{"compound": "AgSe₆Cl₂", "space_group": "P1̄", "method": "HSE", "theoretical band gap [eV]": 0.6}
{"compound": "Ni₃PtSi₄", "space_group": "Pm", "method": "r²SCAN", "theoretical band gap [eV]": 0.0}
{"compound": "Li₃Sm₂DySe₆", "space_group": "C2/m", "method": "HSE", "remark": "4f levels left out", "theoretical band gap [eV]": 2.2}
{"compound": "Mg₂Ti₃O₈", "space_group": "C2/m", "method": "HSE", "theoretical band gap [eV]": 4.1}
{"compound": "C₄H₆N₄O", "space_group": "P2₁/c", "method": "HSE", "theoretical band gap [eV]": 5.0}
{"compound": "C₇H₇ClCuN", "space_group": "P2₁/c", "method": "HSE", "theoretical band gap [eV]": 3.4}
{"compound": "CsNaZnBr4", "space_group": "P21/m", "method": "HSE", "theoretical band gap [eV]": 5.0}
{"compound": "vacancy-ordered double perovskite Rb2HfCl6", "space_group": "Fm-3m", "method": "HSE", "theoretical band gap [eV]": 5.4}
{"compound": "C₁₀H₁₄INO₃", "space_group": "P1̄", "method": "r²SCAN+rVV10", "theoretical band gap [eV]": 4.0}
{"compound": "Na₄Ce₃YS₈", "space_group": "R3̄m", "method": "HSE", "theoretical band gap [eV]": 2.8}
{"compound": "La2CuMnO6", "space_group": "C2/m", "method": "r²SCAN+U", "theoretical band gap [eV]": 1.2}
{"compound": "MgPd6Sb2", "space_group": "P-62m", "method": "r²SCAN", "theoretical band gap [eV]": 0.0}
{"compound": "Rb6CaI8", "space_group": "R-3", "method": "HSE", "theoretical band gap [eV]": 4.7}
{"compound": "CuGaAlO₄", "space_group": "P4₁22", "method": "HSE", "theoretical band gap [eV]": 3.8, "experiment": "CuGaAlO4 (phase not stated): band gap 1.87 eV"}
{"compound": "CuZnPtO4", "space_group": "Imma", "method": "r²SCAN+U", "theoretical band gap [eV]": 1.5}
{"compound": "CdAl₂SeS₃", "space_group": "P1", "method": "r²SCAN", "theoretical band gap [eV]": 3.1}
{"compound": "Ti₆PtSn", "space_group": "Pm3̄", "method": "r²SCAN", "theoretical band gap [eV]": 0.0}
{"compound": "Cd₂SeS", "space_group": "I4̄2d", "method": "HSE", "theoretical band gap [eV]": 1.8}
{"compound": "Mg(NH3)(H5BN)2", "space_group": "P21/c", "method": "HSE", "theoretical band gap [eV]": 6.6}
{"compound": "NaCeTiO4", "space_group": "P4/nmm", "method": "r²SCAN+U", "theoretical band gap [eV]": 0.4}
{"compound": "LaNiC2", "space_group": "Cc", "method": "r²SCAN", "theoretical band gap [eV]": 0.0, "experiment": "LaNiC2 (Amm2): band gap 0 eV (a metal, no gap)"}
{"compound": "FeSnRuO6", "space_group": "P42nm", "method": "HSE", "theoretical band gap [eV]": 1.3}
{"compound": "C₂₄H₁₂Br₂F₈N₆O₂", "space_group": "P1̄", "method": "r²SCAN+rVV10", "theoretical band gap [eV]": 2.1}
{"compound": "BaPb2Te3", "space_group": "Immm", "method": "HSE", "theoretical band gap [eV]": 1.8}
{"compound": "Si₂ON₂", "space_group": "Cmc2₁", "method": "HSE", "theoretical band gap [eV]": 6.6}
{"compound": "Ta3WMo8", "space_group": "P1", "method": "r²SCAN", "theoretical band gap [eV]": 0.0}
{"compound": "La₃Cu₂CoO₉", "space_group": "P3̄m1", "method": "HSE", "theoretical band gap [eV]": 0.0}
{"compound": "Ba₂Ir₃O₉", "space_group": "I23", "method": "HSE", "theoretical band gap [eV]": 0.0}
{"compound": "LaTiNi₂Ge₂", "space_group": "P3̄m1", "method": "r²SCAN", "theoretical band gap [eV]": 0.0}
{"compound": "Na2NiInF7", "space_group": "Pnma", "method": "HSE", "theoretical band gap [eV]": 5.4}
{"compound": "Cs₃GdO₃", "space_group": "C2/m", "method": "HSE", "theoretical band gap [eV]": 3.5}
{"compound": "PdN₂O₂", "space_group": "R3̄m", "method": "HSE", "theoretical band gap [eV]": 3.0}